According to DFT-PBEsol, YPd in Pnma (remark: doubtful) has an a-axis lattice constant of 6.859 Å.
At the HSE06+D3 level, SO2 in Aea2 (+1% uniaxial strain along [010]) shows an a-axis lattice constant of 6.078 Å, a cell parameter along the b axis of 6.014 Å, a c lattice constant of 6.261 Å, a crystallographic density Dx of 1.859 g/cm3, a mean NN distance of 1.423 Å and a shortest S–neighbor distance in the first coordination shell of 1.423 Å. Experimentally, SO2 (Aea2) has a = 6.07, b = 5.94, c = 6.14 Å (143 K, diffraction, on the paper's own axes). Experimentally, unstrained SO2 (phase not stated) has a density of 1.928 g/cm³ (82 K).
According to rVV10, SnClI in Pnma has an a-axis lattice constant of 8.516 Å, a cell parameter along the b axis of 4.439 Å, a c lattice constant of 10.13 Å, a crystallographic density Dx of 4.875 g/cm3 and a mean NN distance of 2.861 Å. Measurements on it find a = 8.42, b = 4.43, c = 10.04 Å (X-ray diffraction, on the paper's own axes).
According to r²SCAN+D3(BJ), WMo₂S₆ in No. 187 has an a-axis lattice constant of 3.168 Å, a c lattice constant of 19.08 Å, a crystallographic density Dx of 5.687 g/cm3 and a mean NN distance of 2.402 Å.
According to DFT-r2SCAN, V₆MnCo in No. 65 has an a-axis lattice constant of 5.806 Å, a cell parameter along the b axis of 17.41 Å, a c lattice constant of 5.806 Å, a crystallographic density Dx of 7.120 g/cm3, a mean NN distance of 2.504 Å and a shortest V–neighbor distance in the first coordination shell of 2.493 Å.
At the DFT-PBEsol level, rhombohedral erbium oxyfluoride (-1% (0001) biaxial strain) shows an a-axis lattice constant of 3.723 Å, a c lattice constant of 18.96 Å, a crystallographic density Dx of 8.852 g/cm3, a mean NN distance of 2.279 Å, a shortest O–neighbor distance in the first coordination shell of 2.224 Å and a d_max from O to its first coordination shell of 2.253 Å. In experiments on unstrained ErOF (phase not stated), the density is 8.65 g/cm³. In experiments on unstrained ErOF (rhombohedral, R-3m), a = 3.782, c = 18.81 Å (hexagonal axes).
At the DFT-PBEsol level, UHg₂ in No. 191 shows an a-axis lattice constant of 5.061 Å, a c lattice constant of 2.957 Å, a crystallographic density Dx of 16.18 g/cm3, a mean NN distance of 2.934 Å, a shortest U–neighbor distance in the first coordination shell of 2.957 Å and a d_max from U to its first coordination shell of 3.275 Å. When it is measured, a = 4.99, c = 3.23 Å (C32) and the density is 15.29 g/cm³ (hexagonal).
At the DFT-PBEsol level, Co₄PtPd₂Ni₃ in No. 99 (at 15 GPa) shows an a-axis lattice constant of 2.539 Å, a c lattice constant of 17.39 Å, a crystallographic density Dx of 12.14 g/cm3, a mean NN distance of 2.438 Å, a shortest Pt–neighbor distance in the first coordination shell of 2.539 Å and a d_max from Pt to its first coordination shell of 2.764 Å.
According to DFT-r2SCAN, MoIr₂Co in No. 63 (+0.75% (001) biaxial strain) has an a-axis lattice constant of 5.452 Å, a cell parameter along the b axis of 9.379 Å, a c lattice constant of 4.260 Å, a crystallographic density Dx of 16.45 g/cm3, a mean NN distance of 2.619 Å and a shortest Co–neighbor distance in the first coordination shell of 2.614 Å.
At the rev-vdW-DF2 level, GeSb₂S₄ in No. 160 (-0.8% (0001) biaxial strain) shows an a-axis lattice constant of 3.832 Å, a c lattice constant of 38.08 Å, a crystallographic density Dx of 4.572 g/cm3, a mean NN distance of 2.654 Å, a shortest S–neighbor distance in the first coordination shell of 2.517 Å and a d_max from S to its first coordination shell of 2.908 Å.
At the DFT-HSE06 level, AcLaTl₂Te₃Se in No. 6 shows an a-axis lattice constant of 8.096 Å, a cell parameter along the b axis of 4.667 Å, a c lattice constant of 8.519 Å, a crystallographic density Dx of 6.705 g/cm3 and a mean NN distance of 3.226 Å.
At the DFT-r2SCAN level, Ir₇Hg in No. 225 (-0.5% (111) biaxial strain) shows an a-axis lattice constant of 7.803 Å, a crystallographic density Dx of 21.62 g/cm3, a mean NN distance of 2.751 Å, a shortest Hg–neighbor distance in the first coordination shell of 2.751 Å, a d_max from Hg to its first coordination shell of 2.766 Å and an εzz (z normal to the (111) plane) of 0.344 %.
At the r²SCAN+D3(BJ) level, TiMo₃S₄Se₄ in No. 156 shows an a-axis lattice constant of 3.272 Å, a c lattice constant of 25.22 Å, a crystallographic density Dx of 5.540 g/cm3 and a mean NN distance of 2.449 Å.
At the r²SCAN+D3(BJ) level, 4Ha-tantalum diselenide (+1.5% (0001) biaxial strain) shows an a-axis lattice constant of 3.503 Å, a c lattice constant of 25.56 Å, a crystallographic density Dx of 8.286 g/cm3, a mean NN distance of 2.606 Å, a shortest Se–neighbor distance in the first coordination shell of 2.604 Å and a d_max from Se to its first coordination shell of 2.608 Å. Measurements on unstrained TaSe2 (4Ha, P-6m2) find a = 3.43 Å and a density of 8.665 g/cm³.
At the DFT-PBEsol level, Na₂ZnSiTe₄ in No. 82 (at 2 GPa) shows an a-axis lattice constant of 7.263 Å, a c lattice constant of 8.714 Å, a crystallographic density Dx of 4.694 g/cm3, a mean NN distance of 2.654 Å and a mean Te-site bond distance (CN = 2) of 2.535 Å.
According to DFT-PBEsol, LiBi₂NbO₆ in No. 146 (ordered R3 structure with 71% unlike-atom pairs) (remark: doubtful: a label or description may not fit the structure that was computed) has an a-axis lattice constant of 5.665 Å, a c lattice constant of 14.19 Å, a crystallographic density Dx of 7.757 g/cm3 and a mean NN distance of 2.055 Å.
According to DFT-r2SCAN, ordered In₀.₅Ga₀.₂₅Al₀.₂₅As in No. 121 has an a-axis lattice constant of 5.875 Å, a c lattice constant of 11.83 Å, a crystallographic density Dx of 5.094 g/cm3 and a mean NN distance of 2.515 Å.
At the DFT-r2SCAN level, TaNb₂VN₄ in No. 25 (at 6 GPa) shows an a-axis lattice constant of 2.891 Å, a cell parameter along the b axis of 5.627 Å, a c lattice constant of 4.989 Å, a crystallographic density Dx of 9.691 g/cm3, a mean NN distance of 2.159 Å and a shortest Ta–neighbor distance in the first coordination shell of 2.150 Å.
At the DFT-r2SCAN level, Hf₂NbMo₃ in No. 166 (+1% (0001) biaxial strain) shows an a-axis lattice constant of 5.404 Å, a c lattice constant of 13.21 Å, a crystallographic density Dx of 11.00 g/cm3, a mean NN distance of 2.853 Å, a shortest Nb–neighbor distance in the first coordination shell of 2.698 Å and a d_max from Nb to its first coordination shell of 2.698 Å.
According to r²SCAN+D3(BJ), C12H12N2Te2 in P-1 (at 2 GPa) has an a-axis lattice constant of 6.476 Å, a cell parameter along the b axis of 7.111 Å, a c lattice constant of 7.395 Å, a crystallographic density Dx of 2.604 g/cm3, a mean NN distance of 1.215 Å and a shortest C–neighbor distance in the first coordination shell of 1.079 Å.
At the DFT-r2SCAN level, ReNiSn in No. 215 (at 15 GPa) shows an a-axis lattice constant of 5.716 Å, a crystallographic density Dx of 12.93 g/cm3, a mean NN distance of 2.470 Å, a shortest Ni–neighbor distance in the first coordination shell of 2.460 Å, a d_max from Ni to its first coordination shell of 2.490 Å and a change in cell volume of -7.287 %.
According to DFT-r2SCAN, Bi2S2Se in Immm has an a-axis lattice constant of 4.105 Å, a cell parameter along the b axis of 5.565 Å, a c lattice constant of 13.19 Å, a crystallographic density Dx of 6.183 g/cm3 and a mean NN distance of 2.828 Å.
At the DFT-HSE06 level, AcCd2BiO6 in R3 shows an a-axis lattice constant of 5.837 Å, a c lattice constant of 15.51 Å, a crystallographic density Dx of 8.242 g/cm3, a mean NN distance of 2.169 Å, a shortest Ac–neighbor distance in the first coordination shell of 2.418 Å and a d_max from Ac to its first coordination shell of 2.591 Å.
According to DFT-r2SCAN, CaTi2O4-type ferroferric oxide (at 15 GPa) (remark: not the ground state) has an a-axis lattice constant of 2.819 Å, a cell parameter along the b axis of 9.503 Å, a c lattice constant of 9.610 Å, a crystallographic density Dx of 5.974 g/cm3, a mean NN distance of 1.989 Å and a shortest Fe–neighbor distance in the first coordination shell of 1.943 Å. When Fe3O4 (magnetite, inverse spinel, Fd-3m) at ambient pressure is measured, the density is 5.18 g/cm³.